Pr₂Cr₃Co₁₄ [R3̄m]
functional: PBE
lattice constant a: 8.399 Å
lattice constant c: 12.11 Å

CrMnB₈ [C2/m], uniaxially strained by +1.2% along [100]
functional: PBE
lattice constant a: 7.263 Å
lattice constant b: 2.893 Å
lattice constant c: 7.145 Å
density: 4.323 g/cm³
mean distance to the nearest neighbour: 1.796 Å
shortest distance from B to its first shell of neighbours: 1.723 Å

PbAl₂HfO₆ [P4/mmm]
functional: PBE
lattice constant a: 3.719 Å
lattice constant c: 7.514 Å
density: 8.560 g/cm³
mean distance to the nearest neighbour: 1.998 Å

Sr₂Ti₂Sb₂OF₂ [I4/mmm], +1.5% equibiaxial strain in (001)
functional: PBE
lattice constant a: 4.173 Å
lattice constant c: 20.94 Å
density: 5.176 g/cm³
mean distance to the nearest neighbour: 2.454 Å
shortest distance from F to its first shell of neighbours: 2.509 Å
longest distance from F to its first shell of neighbours: 2.509 Å
observed: unstrained Sr2Ti2Sb2OF2 (I4/mmm): a = 4.109 Å

PtTl₄ [Im3̄m], under 2 GPa pressure
functional: PBEsol
lattice constant a: 6.462 Å
density: 12.46 g/cm³
mean distance to the nearest neighbour: 2.798 Å

Ba₂SrWO₆ [R3̄], uniaxially strained by +0.5% along [0001]
functional: r2SCAN
lattice constant a: 6.129 Å
lattice constant c: 14.71 Å
density: 6.686 g/cm³
mean distance to the nearest neighbour: 2.139 Å
shortest distance from Ba to its first shell of neighbours: 2.699 Å
longest distance from Ba to its first shell of neighbours: 3.131 Å

K₂NaMnF₆ [I4/mmm], +2.4% equibiaxial strain in (001)
functional: PBE
lattice constant a: 6.019 Å
lattice constant c: 8.688 Å
density: 2.850 g/cm³
mean distance to the nearest neighbour: 2.199 Å
shortest distance from Na to its first shell of neighbours: 2.224 Å
longest distance from Na to its first shell of neighbours: 2.355 Å
observed: unstrained K2NaMnF6 (tetragonal distorted elpasolite, I4/mmm): a = 5.778, c = 8.577 Å

NiZrP2 [P4/nmm]
functional: PBE
lattice constant a: 3.613 Å
lattice constant c: 8.951 Å
density: 6.023 g/cm³
mean distance to the nearest neighbour: 2.464 Å

ferroelectric NaNO₂, uniaxially strained by +2% along [010]
functional: PBE
lattice constant a: 3.610 Å
lattice constant b: 5.585 Å
lattice constant c: 5.591 Å
density: 2.033 g/cm³
mean distance to the nearest neighbour: 1.590 Å
shortest distance from N to its first shell of neighbours: 1.274 Å
observed: NaNO2 (Imm2): a = 3.665, b = 5.358, c = 5.67 Å (diffraction, on the paper's own axes); unstrained NaNO2 (Imm2): density 2.2 g/cm³ (298 K)

Ba₈As₄OH₂ [I4/mmm], uniaxially strained by +1% along [001]
functional: PBEsol
lattice constant a: 5.001 Å
lattice constant c: 35.86 Å
density: 5.244 g/cm³
mean distance to the nearest neighbour: 2.815 Å
shortest distance from Ba to its first shell of neighbours: 2.501 Å
longest distance from Ba to its first shell of neighbours: 3.984 Å

Sn₂Si₄C₃Ge₃ [P3m1]
functional: rev-vdW-DF2
remark: doubtful
lattice constant a: 3.365 Å

PbSi₃C [C2/m], under 8 GPa pressure
functional: rev-vdW-DF2
lattice constant a: 10.99 Å
lattice constant b: 3.022 Å
lattice constant c: 11.30 Å
density: 6.067 g/cm³
mean distance to the nearest neighbour: 2.073 Å
shortest distance from C to its first shell of neighbours: 1.542 Å

LiInTe2 [R3m], +2% biaxial strain in the (0001) plane
functional: PBEsol
lattice constant a: 4.598 Å
lattice constant c: 21.35 Å
density: 4.806 g/cm³
mean distance to the nearest neighbour: 2.724 Å
shortest distance from In to its first shell of neighbours: 2.687 Å
longest distance from In to its first shell of neighbours: 2.918 Å
observed: unstrained LiInTe2 (tetragonal, I-42d): density 4.87 g/cm³

ordered In₀.₅Ga₁.₅O₃ [R3]
functional: PBE
lattice constant a: 5.189 Å
lattice constant c: 13.88 Å
density: 6.462 g/cm³
mean distance to the nearest neighbour: 1.975 Å
shortest distance from In to its first shell of neighbours: 2.112 Å
longest distance from In to its first shell of neighbours: 2.286 Å

FeSeO4 [Cmcm]
functional: PBE+U
lattice constant a: 5.594 Å
lattice constant b: 8.440 Å
lattice constant c: 6.764 Å

InAlO₃ [C2/m]
functional: PBEsol
lattice constant a: 11.20 Å
lattice constant b: 3.055 Å
lattice constant c: 6.572 Å
density: 5.780 g/cm³
mean distance to the nearest neighbour: 1.927 Å
β of the conventional cell: 104.2 °

La₂GaScO₆ [P4/mmm], under 20 GPa pressure
functional: LDA
lattice constant a: 3.821 Å
lattice constant c: 7.542 Å
density: 7.366 g/cm³
mean distance to the nearest neighbour: 2.034 Å
shortest distance from O to its first shell of neighbours: 1.823 Å
longest distance from O to its first shell of neighbours: 1.949 Å

PrCoNi3C [P6/mmm]
functional: PBE
lattice constant a: 5.117 Å
lattice constant c: 6.809 Å

ordered Ge₀.₂Si₀.₈ [R3̄m]
functional: PBE
lattice constant a: 3.903 Å
lattice constant c: 47.77 Å
density: 2.924 g/cm³
mean distance to the nearest neighbour: 2.373 Å
shortest distance from Ge to its first shell of neighbours: 2.400 Å
longest distance from Ge to its first shell of neighbours: 2.484 Å

ordered CdS₀.₅Se₀.₅ [P3m1]
functional: PBEsol
lattice constant a: 4.204 Å
lattice constant c: 6.865 Å
density: 5.308 g/cm³
mean distance to the nearest neighbour: 2.548 Å
shortest distance from Cd to its first shell of neighbours: 2.520 Å
longest distance from Cd to its first shell of neighbours: 2.635 Å

AlTaO4 [P-4m2], at 1.5 GPa
functional: PBEsol
lattice constant a: 3.380 Å
lattice constant c: 5.088 Å
density: 7.767 g/cm³
mean distance to the nearest neighbour: 1.908 Å
shortest distance from O to its first shell of neighbours: 1.908 Å
longest distance from O to its first shell of neighbours: 1.909 Å
observed: AlTaO4 (alumotantite, Pbcn) at ambient pressure: density 7.47 g/cm³

ordered W₀.₇₅Mo₀.₂₅SeTe [Pmm2], uniaxially strained by -1% along [001]
functional: PBE+D3(BJ)
lattice constant a: 3.399 Å
lattice constant b: 13.43 Å
lattice constant c: 5.806 Å
density: 9.233 g/cm³
mean distance to the nearest neighbour: 2.592 Å
shortest distance from Mo to its first shell of neighbours: 2.547 Å

pyrochlore Y₂Mn₂O₇
functional: PBEsol
lattice constant a: 9.849 Å
density: 5.558 g/cm³
mean distance to the nearest neighbour: 1.965 Å
observed: a = 9.901 Å (powder)

CoNi2Cu2 [R3m], +0.75% biaxial strain in the (0001) plane
functional: r2SCAN
lattice constant a: 2.495 Å
lattice constant c: 30.67 Å
density: 9.140 g/cm³
mean distance to the nearest neighbour: 2.475 Å
shortest distance from Cu to its first shell of neighbours: 2.491 Å
longest distance from Cu to its first shell of neighbours: 2.547 Å

CoAg₃ [Pmm2], uniaxially strained by +1.5% along [100]
functional: PBEsol
lattice constant a: 2.770 Å
lattice constant b: 4.569 Å
lattice constant c: 4.833 Å
density: 10.38 g/cm³
mean distance to the nearest neighbour: 2.752 Å
shortest distance from Co to its first shell of neighbours: 2.770 Å

CsCl-type RuGa
functional: PBE
lattice constant a: 3.029 Å
density: 10.21 g/cm³
mean distance to the nearest neighbour: 2.623 Å
observed: a = 3.01 Å (CsCl type)

VSnS₄ [P3m1], -0.5% equibiaxial strain in (0001)
functional: PBE+D3(BJ)
lattice constant a: 3.453 Å
lattice constant c: 11.45 Å
density: 4.182 g/cm³
mean distance to the nearest neighbour: 2.464 Å
shortest distance from V to its first shell of neighbours: 2.400 Å
longest distance from V to its first shell of neighbours: 2.406 Å

InGaAs2 [C2], P-4m2 order
functional: PBE
lattice constant a: 13.41 Å
lattice constant b: 5.947 Å
lattice constant c: 8.467 Å
density: 5.214 g/cm³
mean distance to the nearest neighbour: 2.554 Å

mullite-type Bi₂Ga₂Al₂O₉
functional: PBEsol
lattice constant a: 7.817 Å
lattice constant b: 8.221 Å
lattice constant c: 5.774 Å
density: 6.761 g/cm³
mean distance to the nearest neighbour: 1.898 Å

YScGa₄N₆ [Cm], +2.4% equibiaxial strain in (001)
functional: PBE
lattice constant a: 6.001 Å
lattice constant b: 10.42 Å
lattice constant c: 5.152 Å
density: 5.121 g/cm³
mean distance to the nearest neighbour: 2.022 Å
shortest distance from Y to its first shell of neighbours: 2.271 Å

ordered Sc₀.₇₅In₀.₂₅N [P2/m]
functional: PBE
lattice constant a: 5.600 Å
lattice constant b: 3.231 Å
lattice constant c: 10.70 Å
density: 5.322 g/cm³
mean distance to the nearest neighbour: 2.262 Å
β of the conventional cell: 99.69 °

ordered Mg₀.₅Cd₀.₂₅Zn₀.₂₅O [P3m1], ordering with P3m1 symmetry, 40% of pairs unlike
functional: r2SCAN
lattice constant a: 3.321 Å
lattice constant c: 10.80 Å
density: 4.674 g/cm³
mean distance to the nearest neighbour: 1.989 Å